Crystal	Space group	System	Functional	V/N [Å³ per atom]	experiment
ordered Mg$_{0.5}$Zn$_{0.5}$Se	P$\bar{4}$m2, tetragonal	-	PBE+D3(BJ)	25.0	-
griceite (lithium fluoride)	-	+0.5% (111) biaxial strain	GGA-PBEsol	8.1	unstrained LiF (Fm-3m): volume 8.17 Å³/atom (diffraction)
HAlO2	Pmn21	-	GGA-PBEsol	7.0	volume 7.05 Å³/atom (diffraction)
B1 magnesium selenide	-	-	GGA-PBEsol	20.2	-
dicalcium nitride	R$\bar{3}$m, rhombohedral	-1.5% (0001) biaxial strain	PET-OMAD-S (machine-learned potential)	24.0	unstrained Ca2N (R-3m): volume 24.02 Å³/atom (298 K, diffraction)
lonsdaleite silicon	-	-	GFN1-xTB (tight binding)	22.0	Si (Fd-3m): volume 20.02 Å³/atom (298 K, diffraction)
CdCSe3	R-3c	-	GGA-PBE	24.6	-
zinc-blende ZnO	-	uniaxial strain ∥ [001]: -2%	PBE+D3(BJ)	12.1	unstrained ZnO (P63mc): volume 11.80 Å³/atom (diffraction)